Calculated properties

* BiSi2NbO8 in I-4m2, tetragonal, N_O defect (2-fold site), 1/24 substitution: GGA-PBEsol lattice constant a 6.763 Å, lattice constant c 6.017 Å, mean distance from the doped site to its nearest neighbour 1.732 Å, change in volume per atom -0.618 %
* SnGeSi4 in Imm2, orthorhombic: r2SCAN meta-GGA lattice constant a 3.985 Å, lattice constant b 11.99 Å, lattice constant c 5.670 Å, density 3.723 g/cm³, mean distance to the nearest neighbour 2.401 Å, shortest distance between two atoms other than H 2.355 Å
* yttrium nickel borocarbide in I4/mmm, tetragonal: GGA-PBE lattice constant a 3.545 Å, lattice constant c 10.40 Å, density 6.095 g/cm³, mean distance to the nearest neighbour 1.862 Å, shortest distance between two atoms 1.495 Å; vs lab value: a = 3.528, c = 10.546 Å (polycrystal, X-ray diffraction)
* chalcopyrite CuGaTe2 in I-42d: r2SCAN meta-GGA lattice constant a 6.037 Å, lattice constant c 12.00 Å; vs lab value: a = 6.016, c = 11.927 Å (chalcopyrite)
* NaGe3P3 in Pmc21, Sr substituting for Na, 1 in 4: DFT-LDA lattice constant a 3.681 Å, lattice constant b 8.109 Å, lattice constant c 10.15 Å, mean distance from the doped site to its 6 nearest neighbours 3.058 Å, change in volume per atom 1.069 %
* Al3PAs2 in Imm2, orthorhombic: r2SCAN meta-GGA lattice constant a 3.964 Å, lattice constant b 11.90 Å, lattice constant c 5.604 Å
* NaMoSO in R3m: GGA-PBEsol lattice constant a 3.053 Å, lattice constant c 19.88 Å, density 5.184 g/cm³, mean distance to the nearest neighbour 2.266 Å, shortest distance between two atoms 2.212 Å
* In4Ga3AlN8 in Cm: GGA-PBEsol lattice constant a 12.34 Å, lattice constant b 3.335 Å, lattice constant c 11.63 Å
* BaCuP in P63/mmc: GGA-PBE lattice constant a 4.208 Å, lattice constant c 9.243 Å, density 5.433 g/cm³, mean distance to the nearest neighbour 2.737 Å, shortest distance between two atoms 2.429 Å; vs lab value: a = 4.239 Å (X-ray diffraction)
* In3GaSe2S2 in P3m1, trigonal, Te_Se defect (site 1 of 2), 1/8 substitution: PBE+D3(BJ) lattice constant a 3.898 Å, lattice constant c 16.42 Å, mean distance from the doped site to its 3 nearest neighbours 2.786 Å, change in volume per atom 1.510 %
* Pt3NiSi4 in Pmc21: GGA-PBE lattice constant a 3.557 Å, lattice constant b 11.89 Å, lattice constant c 5.526 Å, density 10.75 g/cm³, mean distance to the nearest neighbour 2.391 Å, mean distance from Ni to its 10 nearest neighbours 2.600 Å
* Mg3Zn5O8 in Cm, Ga substituting for Zn (site 2 of 4), 1 in 10: r2SCAN meta-GGA lattice constant a 10.36 Å, lattice constant b 6.521 Å, lattice constant c 5.641 Å, mean distance from the doped site to its 4 nearest neighbours 1.884 Å, change in volume per atom 0.867 %
* titanium trialuminide in C2/m, monoclinic, Sc_Ti defect, 1/6 substitution: GGA-PBEsol lattice constant a 9.600 Å, lattice constant b 2.865 Å, lattice constant c 9.654 Å, mean distance from the doped site to its 12 nearest neighbours 2.887 Å, change in volume per atom 1.657 %
* ordered Zn0.5Cd0.5O in P4/mmm, tetragonal: GGA-PBE lattice constant a 3.255 Å, lattice constant c 4.586 Å, density 7.168 g/cm³, mean distance to the nearest neighbour 2.293 Å, shortest distance between two atoms 2.293 Å
* PdSe2 in Pa-3, Cu substituting for Pd, 1 in 8: r2SCAN meta-GGA lattice constant a 6.225 Å, mean distance from the doped site to its 6 nearest neighbours 2.611 Å, change in volume per atom -0.555 %
* cubic perovskite lithium barium fluoride, Mg_Li defect, 1/8 substitution: GGA-PBEsol lattice constant a 3.982 Å, mean distance from the doped site to its 6 nearest neighbours 1.954 Å, change in volume per atom 2.072 %